Q: What does SevenNet-l3i5 (machine-learned potential) give for CuNi3 in P4/mmm, tetragonal?
A: The lowest Γ-point phonon frequency excluding acoustic modes (imaginary reported as negative) is 127.5 1/cm.

Task: estimate the PET-OMAD-S (machine-learned potential) result for Al2NbCu in P4/mmm, tetragonal.
Answer: bulk modulus B_0 132 GPa

Q: What does hybrid DFT (HSE06) give for GaNi2La in P6_3/mmc, hexagonal?
A: The enthalpy of formation is -0.54 eV atom⁻¹.

Q: What does DFT (PBEsol) give for wurtzite MgS?
A: The mean atomic volume is 22.5 Å3/atom.
Measurements on MgS (Fm-3m) find a volume of 17.61 Å³/atom (diffraction).

Q: What does DFT (r2SCAN) give for wurtz-kesterite ZnAg2SiS4 (uniaxial [001] strain of -2%)?
A: The E(ε) − E(0) is 1.362 meV/atom and the uniaxial stress (tension positive) is -1.026 GPa.

Q: What does HISS give for Fe6SnSi in P4/mmm (remark: doubtful)?
A: The mean atomic volume is 13.4 Å3/atom.

Task: estimate the DFT (r2SCAN) result for ScBiSbInO6 in R3, rhombohedral (remark: doubtful).
Answer: directionally averaged hole effective mass (harmonic mean) 3.546 m_0 and alloy formation enthalpy from the R3 parent compounds ScBi2InO6 and ScSb2InO6 11.28 meV/atom

Task: estimate the hybrid DFT (HSE06) result for TiSTe in P-3m1, trigonal ((0001) biaxial strain, ε = -3%).
Answer: density of states N(E) averaged over approximately E_F ± 0.2 eV 0.326 states/eV per atom

Q: What does LAK give for AuAt in F-43m, cubic?
A: The mean atomic volume is 39.1 Å3/atom.

Task: estimate the rVV10 result for VNbMgO2F8 in Cm, monoclinic (uniaxial [100] strain of +3.6%).
Answer: computed VBM–CBM gap 2.61 eV

Task: estimate the DFT (PBEsol) result for RuLiCl6 in R-3, rhombohedral (remark: not the ground state).
Answer: bulk modulus B_0 17 GPa

Q: What does DFT (PBEsol) give for BeAg2I3Br in Cm?
A: The bulk modulus B_0 is 18 GPa.

Task: estimate the HSE06+D3 result for ordered BBr0.5I2.5 in Pm, monoclinic.
Answer: computed lowest direct bandgap 4.021 eV

Task: estimate the DFT (PBEsol) result for Ga2MgSiN4 in I-42m, tetragonal ((001) biaxial strain, ε = +3%) (remark: doubtful: two programs disagree under PBEsol).
Answer: κ_ph ∥ c at 300 K 52.96 W/(m K)

Q: What does r2SCAN+rVV10 give for CGe2Si2 in R3m, rhombohedral?
A: The density of states N(E) averaged over approximately E_F ± 0.2 eV is 0.118 states/eV per atom.

Q: What does DFT (r2SCAN) give for AlYBa2O5 in Imma, orthorhombic?
A: The calculated density is 5.380 g/cc, the mean nearest-neighbour (NN) spacing is 2.121 Å, the lattice parameter a is 5.998 Å, the cell parameter along the b axis is 15.35 Å, the unit-cell edge length c is 6.309 Å and the mean Y-site bond distance (CN = 6) is 2.246 Å.

Q: What does BEEF-vdW give for WSSe in Cm, monoclinic?
A: The mean atomic volume is 21.1 Å3/atom.

Task: estimate the DFT (PBEsol) result for SnAl2ZnN4 in Pm, monoclinic (remark: without LO-TO splitting).
Answer: highest optical phonon frequency at Γ 722 1/cm

Task: estimate the hybrid DFT (HSE06) result for HgSn3Pb2Se6 in Cm, monoclinic (remark: doubtful).
Answer: conduction-band effective mass 0.21 m_0

Task: estimate the DFT (PBEsol) result for KRb2CsH4 in P4/mmm, tetragonal ((001) biaxial strain, ε = -3%).
Answer: E(ε) − E(0) 5.144 meV/atom and half-trace of the in-plane stress tensor (compression negative) -1.113 GPa

Q: What does MGGAC give for MoWS3Se in P3m1, trigonal?
A: The computed lowest direct bandgap is 1.086 eV.

Task: estimate the hybrid DFT (HSE06) result for Al2Ni3PdTi2 in P-4m2, tetragonal (shear strain of +3% between the [001] and [100] directions).
Answer: computed VBM–CBM gap 0.00 eV

Task: estimate the r2SCAN-L result for Ag2Cu2ScMg in Imm2, orthorhombic.
Answer: density of states N(E) averaged over approximately E_F ± 0.4 eV 0.522 states/eV per atom and alloy formation enthalpy from the F-43m parent compounds MgScCu4 and MgScAg4 42.52 meV/atom

Task: estimate the AK13 result for Zn3SrS4 in P4/mmm, tetragonal (remark: doubtful).
Answer: direction-averaged optical dielectric constant 7.032 and mean long-wavelength refractive index 2.652

Q: What does PET-OMAD-S (machine-learned potential) give for VTiGe4 in C2/m?
A: The bulk modulus B_0 is 124 GPa.

Q: What does hybrid DFT (HSE06) give for AgLa2 in P4/mmm?
A: The mean atomic volume is 31.9 Å3/atom.

Task: estimate the DFT-LDA result for InIr2Zr in P4/mmm, tetragonal.
Answer: density of states N(E) averaged over approximately E_F ± 0.2 eV 0.368 states/eV per atom

Task: estimate the DFT-LDA result for Cu4CaAs2 in R-3m, rhombohedral.
Answer: mean atomic volume 15.1 Å3/atom

Q: What does TM give for ordered Hf0.5Zr0.5Pd2 in F-43m, cubic?
A: The density of states N(E) averaged over approximately E_F ± 0.2 eV is 0.928 states/eV per atom.

Q: What does DFT (r2SCAN) give for ScLaNa2SeS3 in Pm, monoclinic (remark: without LO-TO splitting)?
A: The highest optical phonon frequency at Γ is 280 1/cm.

Q: What does TM give for Nb5Pd in Cmmm?
A: The computed VBM–CBM gap is 0.00 eV.

Task: estimate the PET-OMAD-S (machine-learned potential) result for ordered Mg0.5Hg0.5Se in P-4m2, tetragonal.
Answer: mean atomic volume 27.4 Å3/atom